crystal; space group; case; method; remark; result; measured
TlInS2-II; R-3m; (11-20) surface, 7.7 Å film; PET-MAD-S 1.6 (machine-learned potential); -; surface energy per unit area 0.31 J/m^2; -
Ga5AlN6; P31m; neutral Ga vacancy (site 1 of 2), 36-atom cell; DFT (LDA); -; "theoretical widest gap in the density of states around E_F 1.915 eV; theoretical energy separation between the highest filled and lowest empty states 0.000 eV"; -
β-MgCl2; P-3m1; -; r2SCAN+D3(BJ); -; K_0 25 GPa; -
tetragonal iron cobalt oxide FeCoO2; P4/mmm; -; MACE-MPA-0 (machine-learned potential); "not the ground state; without LO-TO splitting"; top zone-centre optical mode 392 cm-1; -
Ge6Si; C2/m; As substituting for Ge (site 4 of 6), 1 in 36; DFT (LDA); doubtful: it includes the strain energy of another functional's geometry; substitution energy E_sub 0.51 eV; -
rhombohedral ordered AlP0.5As0.5; R3m; -; DFT-PBE; -; "elastic stiffness constant C13 37.33 GPa; elastic stiffness constant C33 149.4 GPa; elastic stiffness constant C44 38.18 GPa; Poisson's ratio (Hill) 0.257; Vickers hardness (empirical model) 6.539 GPa; longitudinal acoustic velocity (polycrystalline average) 6.648 km s⁻¹"; -
monoclinic H4MgO4Zn; C2/m; Cu_{Mg} defect, site fraction 1/4; LDA+U; -; "M_tot per cell 1 μB; highest spin magnetic moment among all atomic sites 0.682 μB"; -
(11-20) trigonal yttrium aluminum nitride YAlN2 surface; P3m1; slab thickness = 3.4 Å; DFT-PBE; doubtful: it includes the strain energy of another functional's geometry; surface energy per unit area 0.85 J/m^2; -
(11-20) rhombohedral ordered Ge0.75Si0.25 surface; R3m; H-passivated thin film, t = 8.0 Å; DFT-PBEsol; -; conduction band minimum below the vacuum level 3.26 eV; -
Ti2CN; R-3m; (10-10) surface, 4.3 Å film; DFT-PBEsol; -; surface energy per unit area 3.64 J/m^2; -
In2NP; P3m1; (11-20) surface, 7.6 Å film; DFT-PBEsol; -; theoretical bandgap 0.65 eV; -
(100) orthorhombic ordered MoAs0.5P0.5 surface; Pmn21; slab thickness = 5.0 Å; DFT-PBE; -; electron work function 4.57 eV; -
tetragonal tin copper oxide SnCuO2; P4mm; nanosheet, number of layers: 4; PBE+D3; doubtful; electron work function 4.77 eV; -
monoclinic barium bismuth tantalum oxide Ba2BiTaO6; Pm; neutral H_{i} defect, 30-atom supercell, referenced to the pure elements; MACE-MPA-0 (machine-learned potential); -; E_f 1.18 eV; -
sodium chloride NaCl; -; -; DFT-PBEsol; -; "G_Hill 15.63 GPa; E_VRH 39.29 GPa; elastic stiffness constant C11 57.69 GPa; elastic stiffness constant C12 11.52 GPa; elastic stiffness constant C44 11.99 GPa; Poisson's ratio (Hill) 0.257"; shear modulus 14.7 GPa (295 K, Voigt-Reuss-Hill average of measured elastic constants), Young's modulus 40.1 GPa, C11 48.6 GPa (NaCl type, single crystal), C12 12.8 GPa (halite, single crystal, 298 K), C44 12.8 GPa (B1 rocksalt, 300 K, earlier experiment), Poisson's ratio 0.253 (295 K, Voigt-Reuss-Hill average of measured elastic constants)
rhombohedral hafnium molybdenum carbide Hf2Mo2C3; R3m; neutral V_{C} defect (site 1 of 3), 28-atom supercell, referenced to the pure elements; DFT-r2SCAN; -; E_f 2.05 eV; -
trigonal AsS9Sb2Tl9; P3m1; -; DFT-PBE; -; theoretical bandgap 1.52 eV; -
trigonal HfSSe; P-3m1; -; DFT-HSE06; -; "theoretical widest gap in the density of states around E_F 1.448 eV; theoretical energy separation between the highest filled and lowest empty states 1.448 eV"; -
monoclinic GeHfO6Si; P2; -; rSCAN; doubtful: it includes the strain energy of another functional's geometry; formation energy referenced to the C222 phases of GeSi2O6 and GeHf2O6 -1.627 meV per atom; -
(010) monoclinic ordered In0.25Ga0.75N surface; Cm; slab thickness = 8.2 Å; HSE06@PBE; -; conduction band minimum below the vacuum level 4.13 eV; -
rhombohedral Br6GeZn; R3; nanosheet, 1-layer-thick film; PBE+D3(BJ); -; ionization potential 6.90 eV; -
TiMoN2; P-3m1; (10-10) surface, 9.8 Å film; r2SCAN+SOC; -; D(E) averaged from about 0.2 eV below to about 0.2 eV above E_F 0.412 states/eV per atom; -
rhombohedral indium gallium aluminum nitride In5GaAlN7; R3m; neutral Al_{In} defect (site 3 of 5), 42-atom supercell, referenced to the pure elements; DFT-PBE; -; E_f -2.87 eV; -
(11-20) hexagonal ordered Sn0.5Si0.5C surface; P63mc; slab thickness = 6.7 Å; DFT-PBE; -; "mean distance to the closest neighbouring atom 1.907 Å; film thickness (nucleus to nucleus) 5.568 Å; min. internuclear distance 1.809 Å"; -
cubic C3NZr4; Pm-3m; -; DFT-r2SCAN; doubtful; D(E) averaged from about 0.4 eV below to about 0.4 eV above E_F 0.187 states/eV per atom; -
(11-20) trigonal ordered Ga0.5Al0.5N surface; P3m1; slab thickness = 4.8 Å; r2SCAN+D3(BJ); -; conduction band minimum below the vacuum level 3.73 eV; -
hexagonal molybdenum cobalt boride MoCoB; P-62m; -; DFT-PBE; doubtful: it includes the strain energy of another functional's geometry; formation energy -0.36 eV atom⁻¹; -
(11-20) trigonal magnesium cadmium zinc telluride MgCdZnTe3 surface; P3m1; slab thickness = 9.1 Å; PBE+D3; doubtful: it includes the strain energy of another functional's geometry; surface energy per unit area 0.37 J/m^2; -
(010) monoclinic ordered Ge0.5Si0.5O2 surface; P21/c; slab thickness = 8.7 Å; DFT-PBE; -; conduction band minimum below the vacuum level 5.56 eV; -
monoclinic ordered Mg2.5Zn2.5Au; Pm; -; PET-OMAD-S (machine-learned potential); -; formation energy -0.04 eV atom⁻¹; -
Bi2S3; R-3m; sheet, 1 layer; r2SCAN+rVV10; -; conduction band minimum below the vacuum level 5.25 eV; -
rhombohedral titanium iron chloride TiFeCl6; R3; nanosheet, 1-layer-thick film; DFT (LDA); -; net spin moment 0.50 μB/atom; -